Formula  Space group  Case  Method  Result  experiment
CoZr6Cl15  Im-3m  -  hybrid DFT (HSE06)  calculated lowest direct bandgap 1.82 eV; calculated E_gap with SO coupling 1.79 eV  -
gallium(III) arsenide  -  -  DFT (r2SCAN)  crystal density 5.27 g/cm3; formation energy with respect to competing phases -450 meV per atom; cohesive energy Ec 3.30 eV per atom  density = 5.317 g/cm³ (zinc-blende, X-ray density from lattice constant), cohesive energy = 151.7 kcal/mol, or 3.289 eV per atom (sphalerite, heat of atomization from formation and evaporation heats)
ZrTi2O6  P1  interstitial H  the study of a defect in HSE06 (with r²SCAN's lattice and size correction)  deepest defect level from the nearest band edge (HSE06) 0.75 eV; EC − ED of interstitial hydrogen (HSE06) 0.75 eV; HSE06 formation energy of H_i⁺ at the VBM (H2 gas reference) -2.47 eV  -
ZnGeAsP  I2_12_12_1, no. 24  -  hybrid DFT (HSE06)  volume per atom 21.4 A^3/atom  -
Cr2LaKO8  P2_1/c, no. 14  -  hybrid DFT (HSE06)  net spin moment 0.00 μ_B/atom  -
ZnCuF5  P2_1/c, no. 14  -  DFT (r2SCAN)  bulk modulus 56 GPa  -
MgNb2Ru3  P4/mmm  (001) surface  DFT (r2SCAN)  surface energy per unit area 1.75 J m⁻²  -
CsAsSe2  P2_1/c, no. 14  -  DFT (r2SCAN)  volume per atom 35.4 A^3/atom  volume = 33.99 Å³/atom (292 K, diffraction)
ZnCu2SiSeS3  Cm, no. 8  -  r²SCAN+rVV10  bulk modulus 87 GPa  -
SrCa3Pt  Pbcm  (102) surface  DFT (r2SCAN)  surface energy per unit area 0.57 J m⁻²  -
Nb7RuSi8O32  I-42m, no. 121  -  DFT (PBEsol)  calculated band gap 0.00 eV  -
GaIr5Sc2B2  P4/mbm, no. 127  -  DFT (r2SCAN)  crystal density 14.24 g/cm3; formation energy with respect to competing phases -88 meV per atom; cohesive energy Ec 6.80 eV per atom; electronic density of states at the Fermi level N(EF) 0.11 per eV per atom  -